Task: estimate the HSEsol result for a (112̄0) slab of KAgF₆ [#166] (11.5-Å-thick slab).
Answer: ionization potential 11.40 eV

Q: What does r²SCAN give for a (110) film of FeCo5Al4 (about 8 Å thick)?
A: The DOS within ~0.2 eV of EF is 0.389 states/eV per atom, the spin polarization P close to the Fermi level is -1.51 % and the highest spin moment of any atom is 3.102 Bohr magnetons.

Q: What does DFT-LDA give for a (100) slab of Sc₂Se [#62] (10.8-Å-thick slab)?
A: The E_vac − EF is 3.70 eV.

Q: What does r2SCAN+SOC give for tungsten-site niobium (site 2 of 2) in WIrRh₂ [#38] (on 1 of 8 sublattice sites)?
A: The DOS within ~0.4 eV of EF is 0.625 states/eV per atom.

Q: What does HSE give for a (100) slab of Cd₃S₂Te [#44] (4.3-Å-thick slab)?
A: The CBM depth below vacuum is 3.33 eV.

Q: What does GGA-PBEsol give for oxygen-site fluorine (6-fold site) in Ca₆TaO₈ [#139] (on 1 of 16 sublattice sites)?
A: The DOS within ~0.4 eV of EF is 0.322 states/eV per atom.

Q: What does GGA-PBEsol give for a (100) slab of Pb₄GeSe₅ [#79] (9.5-Å-thick slab)?
A: The calculated VBM–CBM gap is 0.92 eV.
Experiment gives bulk Pb4GeSe5 (alloy, Fm-3m) a band gap of 0.35 eV (300 K).

Q: What does GGA-PBEsol give for Sc2Te3 [R-3c]?
A: The C44 is 32.77 GPa, the νH is 0.296, the aggregate compressional wave velocity VP is 3.970 km s⁻¹, the polycrystalline shear wave velocity is 2.138 km s⁻¹ and the Debye temperature (elastic) is 230.8 K.

Q: What does HSE give for a (100) slab of Sr₂CoPtO₆ [#87] (5.2-Å-thick slab)?
A: The total magnetic moment per atom is 0.30 Bohr magnetons per atom.

Q: What does GGA-PBEsol give for a (100) slab of U₂Pt₂In [#127] (7.7-Å-thick slab) (remark: not the ground state)?
A: The DOS within ~0.2 eV of EF is 2.648 states/eV per atom, the spin polarization P close to the Fermi level is 69.06 % and the highest spin moment of any atom is 2.210 Bohr magnetons.

Task: estimate the r2SCAN+rVV10 result for chlorine-site iodine (site 2 of 3) in α-technetium trichloride (on 1 of 18 sublattice sites).
Answer: cell parameter a 10.41 Å, mean dopant–neighbour distance over the 2 closest atoms 2.789 Å and atomic volume change ΔΩ/Ω0 1.535 %

Q: What does r²SCAN give for a (101̄0) slab of TaNiGa [#189] (16.3-Å-thick slab)?
A: The surface formation energy is 2.73 J/m².